Computed values

When a (110) slab of B2 ruthenium monoaluminide (space group Pm$\bar{3}$m, cubic) (4.2 Å thick film) is calculated with DFT (PBEsol), the density of states within about 0.2 eV of the Fermi energy is 1.568 states/eV per atom.
We ran PBE0@PBE on a (110) slab of chalcopyrite silver gallium disulfide (space group I$\bar{4}$2d, tetragonal) (4.1 Å thick film) and found that its E$_{vac}$ − E$_{VBM}$ is 7.58 eV.
When a (010) slab of Zn$_{2}$Cd$_{3}$S$_{2}$Se$_{3}$ (space group Cm, monoclinic) (6.2 Å thick film) is calculated with DFT (PBE), the calculated direct band gap is 1.685 eV.
When the (11-20) surface of VGe2Sb (space group R3m) (5.5 Å film) is calculated with PET-OMAD-S (machine-learned potential), the surface energy σ is 0.77 J/m^2.
We ran DFT-LDA on a (11$\bar{2}$0) slab of SnTi$_{2}$ (space group P6$_{3}$/mmc, hexagonal) (4.7 Å thick film) and found that its workfunction is 4.50 eV.
We ran r2SCAN meta-GGA on a silver dopant on a zinc site (Ag$_\text{Zn}$) in chalcopyrite zinc tin antimonide (10% Ag-doped) and found that its cell parameter a is 6.319 angstrom, its cell parameter along the c axis is 12.67 angstrom, its average distance from the impurity site to the 4 nearest atoms is 2.690 angstrom and its atomic volume change ΔΩ/Ω$_{0}$ is 0.198 %.
When PtCoGeSi (space group Pmc2$_{1}$, orthorhombic) is calculated with r2SCAN meta-GGA, the density of states within about 0.2 eV of the Fermi energy is 0.203 states/eV per atom.
We ran MS2 on a freestanding sheet of MoSSe (space group P$\bar{3}$m1, trigonal) (3L) (remark: doubtful) and found that its E$_{vac}$ − E$_{VBM}$ is 5.52 eV.
We ran WC on a slab cut parallel to the (10$\bar{1}$0) plane of titanium monosulphide (thickness: approx. 8 Å) and found that its density of states within about 0.2 eV of the Fermi energy is 1.206 states/eV per atom.
When a neutral missing tellurium atom (v$_\text{Te}$) (site 1 of 4) in Sb$_{2}$SeTe$_{2}$ (space group P1, triclinic) (relative to the pure elements, supercell of 30 atoms) is calculated with SevenNet-l3i5+D3(BJ) (machine-learned potential), the formation energy is 1.25 eV.
When silver monochloride (space group R$\bar{3}$m, rhombohedral) (ε$_{biaxial}$ = +2.4%, strain plane (111)) is calculated with DFT (PBEsol), the cell parameter a is 3.942 angstrom and the cell parameter along the c axis is 9.039 angstrom.
When MnSb$_{2}$F$_{12}$ (space group P$\bar{1}$, triclinic) is calculated with rVV10, the maximum local spin moment is 4.145 μ_B.
We ran SevenNet-0 (machine-learned potential) on VSn3O8 (space group Immm) and found that its Hill-averaged shear modulus G$_{H}$ is 71.61 GPa, its aggregate Young's modulus Y (VRH) is 188.6 GPa, its Poisson's ratio (Voigt–Reuss–Hill average) is 0.317, its longitudinal wave speed c$_{L}$ in a polycrystal is 6.583 km s⁻¹, its transverse wave speed c$_{T}$ in a polycrystalline solid is 3.407 km s⁻¹ and its Debye temperature from elastic constants is 495.9 K.
When neutral interstitial lithium (Li$_\text{i}$) in Si$_{2}$GeSn (space group P$\bar{4}$m2, tetragonal) (relative to the pure elements, supercell of 32 atoms) is calculated with DFT (PBE) (remark: doubtful: it includes the strain energy of another functional's geometry), the formation energy is 0.42 eV.
We ran HSE06@PBE on a (010) slab of calcium difluoride (space group Pmc2$_{1}$, orthorhombic) (4.2 Å thick film) and found that its electron affinity is 1.99 eV.
When NiPtFeMn (space group Pmm2, orthorhombic) is calculated with DFT (PBE), the cell parameter a is 2.726 angstrom, the lattice parameter b is 3.588 angstrom and the cell parameter along the c axis is 5.396 angstrom.
When a (11$\bar{2}$0) slab of GaInSb$_{2}$ (space group P3m1, trigonal) (4.5 Å thick film) is calculated with DFT (PBEsol), the surface energy σ is 0.38 J/m^2.
We ran GFN1-xTB (tight binding) on TiSeS (space group P$\bar{3}$m1, trigonal) (remark: doubtful: it relaxed to a cell whose proportions differ from the given one's by over 8%) and found that its density of states within about 0.4 eV of the Fermi energy is 0.769 states/eV per atom.
When the (110) surface of MnTe (space group Fm-3m) (3.9 Å film) is calculated with PET-OMat-S (machine-learned potential) (remark: not the ground state), the surface energy σ is 0.36 J/m^2.
When a freestanding sheet of Mo$_{2}$W$_{2}$Se$_{6}$TeS is calculated with HSE06 hybrid DFT (remark: doubtful), the electron affinity is 3.75 eV.
We ran PET-OMAD-S+D3(BJ) (machine-learned potential) on tungsten(IV) oxide (space group R3m, rhombohedral) and found that its atomic volume is 11.3 Å³ per atom. When WO2 (P21/c) is measured, the volume is 11.09 Å³/atom (diffraction).
We ran PET-OMat-S (machine-learned potential) on a neutral missing iron atom (v$_\text{Fe}$) in Ni$_{4}$Pd$_{2}$PtFe (space group Pmm2, orthorhombic) (biaxial ε$_{∥}$ = -0.5% on (010) ≡ {100}_tet, 32 atoms/cell, μ$_{i}$ from the pure elements) and found that its formation energy is 1.75 eV.
We ran PET-OMAD-S (machine-learned potential) on As substituting for C in In2CTe (space group R3m) (1 in 7) and found that its energy of substitution is -3.09 eV.
We ran DFT (PBEsol) on Pb substituting for Al in In2AlGaP2As2 (space group Fmm2) (1 in 4) and found that its calculated energy gap between occupied and unoccupied states is 0.000 eV.